Calculations on the (110) surface of BaPt2As2 [I4/mmm] with r²SCAN yield a vacuum work function of 3.44 eV.
Calculations on tetragonal Ta₂NiO₆ [P4₂/mnm, no. 136] with HSE yield a calculated lowest direct bandgap of 4.52 eV, a theoretical density of 8.43 g/cm3 and an E_hull (compound itself excluded from the hull) of -35 meV atom⁻¹.
With r²SCAN, we obtain for hexagonal Hf₃GaN₂ [P6̄m2, no. 187] a volume per atom of 14.1 Å3/atom.
With r²SCAN, we obtain for the (100) surface of diamond cubic Si a γ_surf of 1.49 J m⁻². When it is measured, the surface energy is 1.36 J/m² (diamond, single crystal, (100) face).
With r²SCAN+U, we obtain for NaGdTi2O6 [Pmn21] an enthalpy of formation of -3.30 eV atom⁻¹.
With r²SCAN, we obtain for the (010) surface of Na3AlAs2 [Ibam] a γ_surf of 0.34 J m⁻².
With AFQMC on cohesion (against r²SCAN), we obtain for K2SiN2 [Ibam] an AFQMC correction to the cohesive energy of 0.03 eV atom⁻¹.
With r²SCAN, we obtain for the (001) surface of tetragonal Ga₂Pd₂La [P4/nmm, no. 129] a γ_surf of 1.26 J m⁻².
Calculations on orthorhombic Ga₅Ni₃Sc₂ [Cmc2₁, no. 36] with r²SCAN yield an enthalpy of formation of -0.58 eV atom⁻¹.
With r²SCAN+rVV10, we obtain for trigonal ordered CdTe₀.₂S₀.₈ [P3m1, no. 156] a theoretical density of 5.07 g/cm3, an E_hull (compound itself excluded from the hull) of 31 meV atom⁻¹ and an energy of cohesion of 2.85 eV atom⁻¹.
With r²SCAN+rVV10, we obtain for Sn2SeS [P21/m] a theoretical density of 5.59 g/cm3, an E_hull (compound itself excluded from the hull) of 4 meV atom⁻¹ and an energy of cohesion of 3.67 eV atom⁻¹.
Calculations on Ba3Mn2RuO9 [C2/m] with r²SCAN+U yield a theoretical density of 6.26 g/cm3 and an E_hull (compound itself excluded from the hull) of 19 meV atom⁻¹.
With r²SCAN+U, we obtain for Li2MnSiO4 [Pmn21] a modulus of elasticity in shear of 47 GPa and an E of 120 GPa.
With r²SCAN+U, we obtain for monoclinic MoK₂F₅ [C2/c, no. 15] an enthalpy of formation of -2.97 eV atom⁻¹.
With G0W0@r²SCAN, before the exciton, we obtain for trigonal ZrGe₂O₆ [P3̄1m, no. 162] a calculated G₀W₀ quasiparticle gap (excitonic effects neglected) of 5.89 eV.
Calculations on CdZnSi2As4 [I-4] with r²SCAN yield a volume per atom of 22.7 Å3/atom.
With HSE, we obtain for triclinic ordered Sb₂Se₀.₇₅S₂.₂₅ [P1̄, no. 2] a calculated lowest direct bandgap of 1.81 eV.
With r²SCAN, we obtain for the (312̄) surface of monoclinic Ni₇Fe₅ [C2/m, no. 12] a γ_surf of 2.23 J m⁻².
With r²SCAN+rVV10, we obtain for trigonal AlSiO₃ [P3̄1m, no. 162] a net magnetic moment μ of 0.00 μB per atom.
With r²SCAN, we obtain for hexagonal Al₂CoZr₆ [P6̄2m, no. 189] a first-step H₂ uptake by mass of 0.36 %.
Calculations on orthorhombic Ga₆Cr₂Hf₃ [Pmmn, no. 59] with r²SCAN yield a net magnetic moment μ of 0.00 μB per atom.
Calculations on orthorhombic SnInAgS₄ [Imma, no. 74] with r²SCAN yield a net magnetic moment μ of 0.00 μB per atom.
With r²SCAN, we obtain for tetragonal Mn₂LaSi₂ [I4/mmm, no. 139] a volume per atom of 18.5 Å3/atom. When it is measured, the volume is 18.03 Å³/atom (diffraction).
With r²SCAN+rVV10, we obtain for C6ON2S4F [Cmc21] a theoretical density of 2.28 g/cm3, an E_hull (compound itself excluded from the hull) of 337 meV atom⁻¹, an energy of cohesion of 5.12 eV atom⁻¹ and a total density of states (TDOS) at E_F of 0.22 per eV per atom.
With GW (G0W0@HSE06), we obtain for Mg2TeSe [R3m] a calculated energy gap of 3.60 eV.
With r²SCAN+rVV10, we obtain for RuVTe3 [P21/m] a theoretical density of 7.00 g/cm3, an energy of cohesion of 4.07 eV atom⁻¹ and a total density of states (TDOS) at E_F of 0.245 per eV per atom.
With HSE, we obtain for orthorhombic AlO₂H [Cmc2₁, no. 36] a calculated lowest direct bandgap of 7.34 eV.
Calculations on the (110) surface of orthorhombic AlCoF₅ [Immm, no. 71] with r²SCAN yield an ionization potential of 6.30 eV.
With HSE, we obtain for palmierite-type Nb₂Ba₃O₈ [R3̄m, no. 166] a calculated energy gap of 6.19 eV.
Calculations on YNiSb [F-43m] with r²SCAN yield a modulus of elasticity in shear of 61 GPa and an E of 152 GPa.
Calculations on monoclinic InPt [C2/m, no. 12] with r²SCAN yield a volume per atom of 18.9 Å3/atom.
Calculations on cubic AgTlCs₂F₆ [Fm3̄m, no. 225] with an optimally tuned hybrid (PBE-based) yield a tuned SR EXX fraction of 39.9 % and a mean-square spread of the Wannier orbital chosen for optimal tuning of 5.81 Å².